Calculated properties

formula	symmetry	case	method	remark	result	observed
ZrPdGe2	P4/nmm	-	HSE06	-	Voigt–Reuss–Hill shear modulus 72.28 GPa; Young's modulus (Voigt–Reuss–Hill average) 182.4 GPa; elastic constant C<sub>11</sub> 203.8 GPa; elastic constant C<sub>12</sub> 94.73 GPa; elastic constant C<sub>13</sub> 89.53 GPa; elastic constant C<sub>33</sub> 193.2 GPa	-
Cs2HgClBr3	Immm	-	LDA	-	volume 35 Å³ per atom	-
Sn<sub>4</sub>S<sub>2</sub>SeTe	C2/m, no. 12	-	r2SCAN+SOC	doubtful: it includes the strain energy of another functional's geometry	formation energy -0.3 eV/atom	-
Cu3AlNi2	P3m1	on the lattice of Ru3AlNi2	r2SCAN+rVV10	-	net spin moment 0.2 μB/atom	-
tetragonal yttrium niobate	-	+0.75% uniaxial strain along [001]	r²SCAN	-	volume 12 Å³ per atom	unstrained YNbO4 (C2/c): volume = 12.36 Å³/atom (diffraction)
Hf<sub>2</sub>RhAu<sub>3</sub>	P4mm, no. 99	-0.5% uniaxial strain along [110]	TM	-	calculated E<sub>gap</sub> 0.0 eV	-
Ag2InGaSeTe3	P1	at 2 GPa	HSE06	-	lowest zone-center optical phonon frequency (negative if imaginary) 26.09 1/cm	-
Sr<sub>2</sub>Mg<sub>2</sub>PdPtSi<sub>4</sub>	C222, no. 21	-	r²SCAN	-	maximum distance from Mg to its first-shell neighbors 2.616 Å	-
C11b Zr<sub>2</sub>Pd	-	-	GGA-PBEsol	-	ρ<sub>0λ</sub> within the basal plane 12.28 10⁻¹⁶ Ω m²; ρ × λ parallel to the c axis 13.32 10⁻¹⁶ Ω m²	-
Cd<sub>2</sub>MgS<sub>2</sub>Te	Imm2, no. 44	-	GGA-PBEsol	-	effective mass of electrons 0.14 m_0	-
NiAuSn2	P-3m1	-	HSE06	-	volume 19 Å³ per atom	-
Cu<sub>2</sub>CdSnSeSTe<sub>2</sub>	Cm, no. 8	-	GGA-PBEsol	without LO-TO splitting	ω<sub>max</sub>(Γ) 285 1/cm	-
Mn4Fe3Ni	P4/mmm	-	GGA-PBEsol	-	net spin moment 1.7 μB/atom	-
LiSr<sub>2</sub>LaSe<sub>4</sub>	P2/m, no. 10	-	r2SCAN+SOC	-	volume 29 Å³ per atom	-
TiAgCl6	P-1	-	HSE06	doubtful: it relaxed to a cell whose proportions differ from the given one's by over 8%	net spin moment 0.1 μB/atom	-
MgLaYAl	F-43m, no. 216	-	PET-MAD-S 1.6 (machine-learned potential)	-	lowest zone-center optical phonon frequency (negative if imaginary) 123.0 1/cm	-
LaCoZnGa<sub>2</sub>	I-4m2, no. 119	-	optB88-vdW	-	net spin moment 0.2 μB/atom	-
LaNi<sub>4</sub>Ge	Cmmm, no. 65	-	PET-OMat-S (machine-learned potential)	-	bulk modulus B 128 GPa	-
calcium pyroantimonate	C2/m, no. 12	-	SOGGA	-	lowest zone-center optical phonon frequency (negative if imaginary) 77.98 1/cm	-
CaAg5Ga	I-4m2	-	GGA-PBEsol	without LO-TO splitting	ω<sub>max</sub>(Γ) 204 1/cm	-
MgZn3S4	C2/m	-	LDA	-	volume 16 Å³ per atom	-
NiMoO<sub>3</sub>	R-3, no. 148	-2% biaxial strain in the (0001) plane	HSE06	doubtful: the run may have ended in a false, metastable or unconverged electronic or spin state	calculated E<sub>gap</sub> 0.0 eV	-
rhombohedral boron nitride	-	+1% uniaxial strain along [11-20]	r2SCAN+rVV10	-	a 2.504 Å; unit-cell edge length c 9.682 Å; D<sub>calc</sub> 2.337 g/cm³; mean nearest-neighbor separation 1.445 Å; shortest N nearest-neighbour distance 1.445 Å; maximum distance from N to its first-shell neighbors 1.453 Å	unstrained BN (r-BN, R3m): a = 2.504, c = 10.01 Å, density = 2.29 g/cm³
IrIn<sub>2</sub>	Fm-3m, no. 225	-	PET-OMAD-S (machine-learned potential)	-	bulk modulus B 111 GPa	-